Calculated properties

crystal  space group  case  functional  remark  result  lab value
rutile osmium(IV) oxide  -  -  DFT (r2SCAN)  doubtful  DOS within ~0.2 eV of E$_F$ 0.374 states/eV per atom  -
Mo2RhPt  P4mm  -  DFT (PBEsol)  -  theoretical density 13.77 g/cc; average nearest-neighbor distance ⟨d$_{NN}$⟩ 2.680 angstrom; unit cell dimension a 2.716 angstrom; cell parameter along the c axis 8.011 angstrom; mean bond length between the Mo site and its 12 nearest neighbours 2.769 angstrom  -
sodium hexafluoroantimonate(V) (NaSbF$_6$)  No. 225  at 10 GPa  PBE0@PBE  -  calculated band gap 9.0 eV  -
face-centered cubic metallic lead  -  -  DFT (PBE)  -  cell volume per atom 32 A^3/atom  volume 30.33 Å³/atom (diffraction)
SnSi3  P-4m2  +1.5% biaxial strain in the (001) plane  DFT (r2SCAN)  -  out-of-plane strain ε$_⊥$ for the (001) orientation -1.175 %  -
Al$_3$Ag  No. 123  -  DFT (PBEsol)  without LO-TO splitting  highest phonon wavenumber at q = 0 (without LO–TO splitting) 292 cm-1  -
ScYAlN3  P3m1  -  PW91  -  hole effective mass (harmonic mean over directions) 0.435 m_0  -
aluminium sulphide (Al$_2$S$_3$)  No. 9  at the lattice parameters of Ga$_2$S$_3$  DFT (PBE)  -  calculated lowest direct band-gap energy E$_{dir}$ 2.716 eV  unstrained Al2S3 (P61): band gap 4.1 eV